First-principles data

1. trigonal Mn2MgSe2S (space group P3m1, No. 156): HSE06 calculated direct gap Eg^dir 3.12 eV
2. tetragonal GaFe4Ti2As (space group P4/mmm, No. 123): HSE06 calculated direct gap Eg^dir 1.71 eV
3. LiGaTiO4 (space group Imma): r²SCANh calculated direct gap Eg^dir 3.07 eV, calculated band gap including spin-orbit coupling 2.94 eV, density 4.54 g/cm³, decomposition energy (negative if stable) 61 meV/atom
4. orthorhombic Ga3ZnCdAs3S2 (space group Pmn21, No. 31): HSE06 calculated direct gap Eg^dir 1.31 eV
5. AlGdO3 perovskite (space group Pnma, No. 62): HSE06 calculated direct gap Eg^dir 6.83 eV, calculated band gap including spin-orbit coupling 6.65 eV [lab value: optical gap = 7.08 eV (host exciton energy)]
6. tetragonal Zn4SiO6 (space group I-42d, No. 122): HSE06 calculated direct gap Eg^dir 3.79 eV, density 4.79 g/cm³, decomposition energy (negative if stable) 45 meV/atom
7. orthorhombic CaK2Si4 (space group Pmmn, No. 59): HSE06 calculated direct gap Eg^dir 2.22 eV, density 1.89 g/cm³, decomposition energy (negative if stable) 77 meV/atom
8. spinel Sn2GeN4: HSE06 calculated direct gap Eg^dir 1.95 eV
9. monoclinic WLu2O6 (space group P2/c, No. 13): r²SCANh calculated direct gap Eg^dir 4.49 eV, calculated band gap including spin-orbit coupling 4.39 eV, density 9.79 g/cm³, decomposition energy (negative if stable) -49 meV/atom
10. tetragonal ZnCdBaAs2 (space group P4/nmm, No. 129): HSE06+D3 calculated direct gap Eg^dir 0.06 eV, calculated band gap including spin-orbit coupling 0.00 eV, density 6.62 g/cm³, decomposition energy (negative if stable) 45 meV/atom
11. TaOBr2 (space group Pmmn): HSE06 calculated direct gap Eg^dir 1.94 eV
12. SiC2 (space group P43212): r²SCANh calculated direct gap Eg^dir 3.43 eV, density 3.50 g/cm³, decomposition energy (negative if stable) 988 meV/atom